Calculations on CsNa₂O₄P [I-42m, #121] with GGA-PBEsol yield a mean atomic volume of 15.5 Å3/atom.

Calculations on FePd₃ [P4/mmm, #123] with HSE yield a mean atomic volume of 14.5 Å3/atom.

With GGA-PBEsol, we obtain for stibivanite-2M (O₅Sb₂V) (ISPIN = 1) a mean atomic volume of 14.3 Å3/atom. As measured, O5Sb2V (C2/c) has a volume of 14.76 Å³/atom (diffraction).

With GGA-PBEsol, we obtain for AgIn₂LiSe₄ [C2, #5] a mean atomic volume of 26.5 Å3/atom.

Calculations on lutetium monotelluride [P-6m2, #187] with SCAN yield a mean atomic volume of 27.0 Å3/atom. In the lab, LuTe (Fm-3m) shows a volume of 26.48 Å³/atom (diffraction).

With MACE-MPA-0 (machine-learned potential), we obtain for Sr4Hf3O10 [I4/mmm] (-1% biaxial strain in the (110) plane) a mean atomic volume of 14.6 Å3/atom.

Calculations on Zr4Ir2Co [R-3m] (at 16 GPa) with r²SCAN yield a mean atomic volume of 17.8 Å3/atom.

Calculations on BaCd₃O₆Sr₂ [C2, #5] with r²SCAN yield a mean atomic volume of 18.2 Å3/atom.

Calculations on ordered CdS₀.₂₅Se₀.₅Te₀.₂₅ [P4/mmm, #123] (P = 3 GPa) with GGA-PBEsol yield a mean atomic volume of 22.1 Å3/atom.

With HSE, we obtain for stannite-type Cu₂SiTe₄Zn a mean atomic volume of 26.8 Å3/atom.

Calculations on Fe₆MnPt [Pmm2, #25] with PET-OMat-S (machine-learned potential) yield a mean atomic volume of 12.2 Å3/atom.

With HISS, we obtain for Au₂BiSe [R-3m, #166] a mean atomic volume of 22.7 Å3/atom.